DFT results

Compound & Space group & Functional & Result & experimental value \\
\hline
B2 MnNi & Pm-3m & r2SCAN & elastic shear modulus 70 GPa; modulus of elasticity 181 GPa & - \\
La3CI6 & P-1 & DD-r2SCANH with spin-orbit coupling & calculated band gap 1.66 eV & - \\
Cl4 Li2 Ti1 & Imma & r2SCAN & largest atomic magnetic moment 1.51 μB; magnetization 0.00 T; energy gain of the FM state over the most stable alternative spin configuration -53 meV per magnetic atom & - \\
lithium platinate & C2/m & G0W0 with spin-orbit coupling & calculated band gap 3.97 eV & band gap 2.3 eV (UV-visible reflectance) \\